Crystal; Space group; System; Theory; Calculated Eg^dir [eV]; experiment
cadmium metastannate (CdSnO3); C2/m; (100) facet, film thickness 5.8 Å; HSE06@PBE; 2.289; bulk CdSnO3 (Pnma): optical gap = 3.0 eV (at an unstated temperature)
Ga3P2As; I-4m2; (100) facet, film thickness 5.8 Å; HSE06@PBE; 1.418; -
Si3Ge2Sn; P3m1; (11-20) surface, 4.0 Å film, hydrogen-capped; PBEsol; 1.971; -
LiF; Fm-3m; -; MS2; 10.45; band gap = 13.6 eV (direct, at zone centre)
ZrTi3O8; Cmmm; (010) facet, film thickness 9.8 Å; LDA; 1.632; -
potassium phosphide (K3P); P63/mmc; (0001) facet, film thickness 5.1 Å; PW91; 0.404; -
PtSeTe; P3m1; (11-20) facet, film thickness 3.9 Å; PBEsol; 1.049; -
cubic CsO4Cl; F-43m; -; PBE; 5.338; -
In5GaTe2Se4; Cm; freestanding sheet, layer count 1; HSE06@PBE; 1.743; -
periclase (magnesium oxide); -; (001) facet, film thickness 6.3 Å; WC; 3.685; bulk MgO (rock-salt, Fm-3m): band gap = 7.8 eV (approximate)
InGaSe2; Pm; freestanding sheet, 2-layer slab; HSE06@PBE; 1.880; -
rocksalt barium selenide; Fm-3m; (001) facet, film thickness 16.7 Å; r2SCAN+D3(BJ); 2.245; bulk BaSe (NaCl structure, Fm-3m): smallest direct gap = 3.66 eV (2 K, at X)